{"compound": "niobium vanadium oxide NbV4O4", "space_group": "C2/m, no. 12", "method": "r²SCAN", "density ρ [g/cm³]": 6.44, "cohesive energy per atom [eV atom⁻¹]": 5.92, "DOS(E_F) [per eV per atom]": 0.285}
{"compound": "sodium protactinium oxide NaPaO3", "space_group": "R3c, no. 161", "method": "r²SCAN", "magnetic moment per atom [Bohr magnetons per atom]": 0.00}
{"compound": "samarium ruthenium germanide SmRu2Ge2", "space_group": "I4/mmm, no. 139", "system": "elements: metals", "method": "r²SCAN", "minimum anti-site pair energy [eV]": 3.24}
{"compound": "BaPbTi2O6", "space_group": "I4mm", "system": "(114) surface", "method": "r²SCAN", "surface energy per unit area [J/m²]": 1.01}
{"compound": "intermetallic K2Li4Au3", "space_group": "I4/mmm, no. 139", "method": "r²SCAN", "calculated band gap [eV]": 0.00}
{"compound": "Ba3Ca4H12BrCl", "space_group": "I4mm, no. 107", "method": "r²SCAN", "magnetic moment per atom [Bohr magnetons per atom]": 0.00}
{"compound": "ThMn2B2C", "space_group": "I4/mmm, no. 139", "method": "r²SCAN", "maximum atomic magnetic moment μ_max [Bohr magnetons]": 3.20, "volume magnetization μ_0M [T]": 0.00, "magnitude of the spin polarisation P at the Fermi energy [%]": 0.00, "ferromagnetic stabilization energy relative to the lowest competing magnetic order [meV per magnetic atom]": -178}
{"compound": "Ba8Al10O5(BO3)12", "space_group": "P-1, no. 2", "method": "r²SCAN", "bulk modulus B_0 [GPa]": 74}
{"compound": "barium lutetium tin selenide BaLu2Sn2Se", "space_group": "Pmmn, no. 59", "system": "(001) surface", "method": "r2SCAN+rVV10", "surface energy per unit area [J/m²]": 0.43}
{"compound": "SO3", "space_group": "I-42d, no. 122", "method": "r²SCAN", "average volume per atom [A^3/atom]": 15.0, "observed": "SO3 (Pna21): volume = 14.49 Å³/atom (diffraction)"}
{"compound": "Cu2ZnSiO4", "space_group": "I-42d", "method": "HSE06", "calculated E_g (direct) [eV]": 2.68, "density ρ [g/cm³]": 4.50, "formation energy with respect to competing phases [meV atom⁻¹]": 62}
{"compound": "potassium iron aluminum oxide K2FeAlO4", "space_group": "Pca2_1, no. 29", "method": "r2SCAN+U", "maximum atomic magnetic moment μ_max [Bohr magnetons]": 3.79, "volume magnetization μ_0M [T]": 0.00, "ferromagnetic stabilization energy relative to the lowest competing magnetic order [meV per magnetic atom]": -3}
{"compound": "OsAsP", "space_group": "P2_12_12_1, no. 19", "method": "r²SCAN", "calculated band gap [eV]": 0.84}
{"compound": "Ba2Zr5N8", "space_group": "Cm", "system": "interstitial He", "method": "r²SCAN", "remark": "in a cell of 30 atoms", "binding energy E_b of one inserted He atom [eV]": -0.22, "relaxation volume of one He interstitial [Å^3]": 1.7}
{"compound": "RbSrCaNF2", "space_group": "P3m1", "system": "(11-20) surface", "method": "r²SCAN", "surface energy per unit area [J/m²]": 0.61}
{"compound": "ScH2Br", "space_group": "Pca21", "method": "an optimally tuned hybrid with spin-orbit coupling", "calculated band gap [eV]": 2.94}
{"compound": "strontium titanium oxide Sr9Ti4O17", "space_group": "I4/mmm, no. 139", "method": "r²SCAN", "magnetic moment per atom [Bohr magnetons per atom]": 0.00}
{"compound": "hafnium molybdenum oxide HfMo2O8", "space_group": "R-3, no. 148", "method": "HSE06", "calculated E_g (direct) [eV]": 5.13}
{"compound": "yttrium nickel tin germanide Y6Ni16SnGe6", "space_group": "Fm-3m, no. 225", "method": "r²SCAN", "density ρ [g/cm³]": 7.87, "formation energy with respect to competing phases [meV atom⁻¹]": 33, "cohesive energy per atom [eV atom⁻¹]": 4.87, "DOS(E_F) [per eV per atom]": 0.70}
{"compound": "sodium silver fluoride NaAgF2", "space_group": "R-3m, no. 166", "method": "r2SCAN+rVV10", "average volume per atom [A^3/atom]": 13.0}
{"compound": "(10-14)-oriented CaFeMoSb2(PO4)6 surface", "space_group": "R3, no. 146", "method": "r2SCAN+U", "surface energy per unit area [J/m²]": 0.86}
{"compound": "Sr4La2Fe2Ga2O13", "space_group": "Cmmm", "method": "r2SCAN+U", "E_form [eV atom⁻¹]": -2.79}
{"compound": "strontium americium oxide Sr2Am2O5", "space_group": "Cmcm, no. 63", "method": "r²SCAN", "average volume per atom [A^3/atom]": 16.5}
{"compound": "IrSbI", "space_group": "P-3m1, no. 164", "method": "r2SCAN+rVV10", "average volume per atom [A^3/atom]": 27.2}